We ran DFT (PBEsol) on monoclinic LiSbS2 in C2/c (+1.6% axial strain in the [010] direction) and found that its a is 7.570 Å, its b-axis length is 7.729 Å, its unit cell dimension c is 6.633 Å, its crystallographic density Dx is 4.012 g cm⁻³, its avg. NN distance rNN is 2.587 Å and its average strain perpendicular to the loading direction is -0.251 %. As measured, LiSbS2 (C2/c) has a = 8.021, b = 7.924, c = 6.699 Å (293 K, powder X-ray diffraction, on the paper's own axes).
When Si2N2O in Cmc21 is calculated with MACE-MPA-0+D3(BJ) (machine-learned potential), the volume is 12 Å³ per atom. Measurements on Si2N2O (Cmc21) find a volume of 11.82 Å³/atom (diffraction).
When orthorhombic TlSbS3 in Pnma is calculated with DFT (PBE), the formation enthalpy is -0.1 eV atom⁻¹.
We ran PET-OMat-S (machine-learned potential) on TiCrC2 in R-3m and found that its incompressibility is 230 GPa.
We ran PET-MAD-S 1.6 (machine-learned potential) on rhombohedral SbAlNP in R3m and found that its modulus of rigidity (Hill average) is 23.72 GPa, its Young's modulus E in the Hill approximation is 64.66 GPa, its C11 is 131.3 GPa, its C12 is 102.8 GPa, its C13 is 40.91 GPa and its C33 is 104.7 GPa.
When O3-type NaCoO2 (+2.4% axial strain along [1-100] at fixed cross-section) is calculated with HSE06 hybrid DFT, the computed Eg^dir is 4.181 eV.
We ran r2SCAN meta-GGA on B2 PdLi ((001) plane strained biaxially by +2%) (remark: without LO-TO splitting) and found that its highest-frequency Γ mode without LO–TO splitting is 378 cm⁻¹.
When Bi2FeAlO6 in Pmm2 is calculated with rev-vdW-DF2 (remark: not the ground state), the volume is 13 Å³ per atom.
When tetragonal Mg2TiO4 is calculated with r2SCAN meta-GGA, the computed band gap is 4.1 eV.
When monoclinic MgZn4O5 in C2/m ((001) plane strained biaxially by -1.5%) is calculated with DFT (PBEsol) (remark: doubtful), the hole effective mass mh* harmonically averaged over directions is 0.856 m0.
When orthorhombic W2S3Se in Pmn21 is calculated with r2SCAN+D3(BJ), the formation enthalpy is -0.9 eV atom⁻¹.
We ran DFT (PBEsol) on a sheet of Mn2FeO6 (remark: not the ground state) and found that its electronic density of states near the Fermi level (within about 0.2 eV) is 0.599 states/eV per atom, its near-EF spin polarization is -99.98 % and its maximum local spin moment is 2.736 μB.
We ran PET-OMat-S (machine-learned potential) on monoclinic HfPdTe2S2 in P2/m and found that its volume is 24 Å³ per atom.
We ran MACE-MPA-0 (machine-learned potential) on tetragonal MnPdPtCo in P4mm (remark: doubtful: it relaxed to a cell whose proportions differ from the given one's by over 8%) and found that its lowest ω_opt(Γ) (< 0 if imaginary) is 80.18 cm⁻¹.
We ran HSE06 hybrid DFT on monoclinic HfVO4 in P21 (treated as non-magnetic) (remark: doubtful: the k-points may have missed a band edge, or a crossing of bands) and found that its computed Eg^dir is 0.477 eV.
We ran PBE0@PBE on cubic Al3InN4 in Pm-3m (-1% axial strain in the [110] direction) and found that its computed Eg^dir is 5.404 eV.
We ran r2SCAN meta-GGA on trigonal SiGe5C2 in P3m1 (remark: doubtful: it includes the strain energy of another functional's geometry) and found that its formation enthalpy is 0.5 eV atom⁻¹.
When tetragonal Ni5Cd4Ga in P4/m (at the lattice parameters of Ni5Zn4Ga) is calculated with DFT (PBE), the computed band gap is 0.0 eV.
We ran DFT-LDA on ZrTe2 in P-3m1 and found that its electronic density of states near the Fermi level (within about 0.2 eV) is 0.338 states/eV per atom and its Fermi-surface average of vF is 5.646 10⁵ m/s.
We ran DFT (PBE) on orthorhombic LuYNi2In in Amm2 ((100) plane strained biaxially by +3%) and found that its electronic density of states near the Fermi level (within about 0.2 eV) is 0.557 states/eV per atom.
When GaSc3O6 in R3 (+1% biaxial strain in the (0001) plane, other dimensions held) is calculated with optB88-vdW, the strain-induced change in total energy is 3.441 meV per atom and the average in-plane stress (tensile positive) is 4.535 GPa.
We ran CHGNet 0.3.0 (machine-learned potential) on B20 RuSi ((001) plane strained biaxially by -1.5%) and found that its lowest ω_opt(Γ) (< 0 if imaginary) is 11.72 cm⁻¹.
We ran DFT (PBEsol) on trigonal VSiC2 in P3m1 (at the lattice parameters of TaSiC2) and found that its avg. NN distance rNN is 1.975 Å and its mean bond length between the V site and its 4 nearest neighbours is 2.016 Å.
When Co3InFeO6 in Cm is calculated with r2SCAN meta-GGA, the maximum local spin moment is 3.930 μB.